DFT results

PdRh2Ga3 (#123) by LDA => volume 13.5 Å³ per atom
titanium disulfide (#29) by HISS+SOC => volume 17.0 Å³ per atom [expt.: TiS2 (C2/m): volume = 39.12 Å³/atom (diffraction)]
C54 RuAl2, -0.75% uniaxial strain along [010] by PBEsol => volume 13.6 Å³ per atom
monoclinic CaGe2O5 by SevenNet-0 (machine-learned potential) => volume 11.9 Å³ per atom [expt.: CaGe2O5 (P1): volume = 11.28 Å³/atom (diffraction)]
MgVN2 (R-3m) by PET-OMAD-S (machine-learned potential) => volume 9.0 Å³ per atom
Pb3SnSeTe3 (P4/mmm) by GFN1-xTB (tight binding) => volume 27.9 Å³ per atom
Ti4Si3GeSe4 (I-42m) by r2SCAN => volume 16.8 Å³ per atom
ordered Ga0.375Al0.625P (#160) by PET-OMAD-S (machine-learned potential) => volume 20.3 Å³ per atom